Calculated properties

Compound & Symmetry & Case & experimental value & Method & Result \\
\hline
Pb2SeTe & Pmm2 & +0.8% uniaxial strain along [010] & - & DFT-LDA & lowest zone-center optical phonon frequency (negative if imaginary) -42.68 1/cm \\
titanium nitride & - & - & volume = 9.49 Å³/atom (diffraction) & r2SCAN meta-GGA & volume per atom 9.5 A^3/atom \\
orthorhombic Bi4O4TeSe & Cmmm & - & - & PET-OMAD-S (machine-learned potential) & volume per atom 19.1 A^3/atom \\
FePd2Cu & P4/mmm & +0.75% uniaxial strain along [001] & - & optPBE-vdW & net spin moment 0.87 μB per atom \\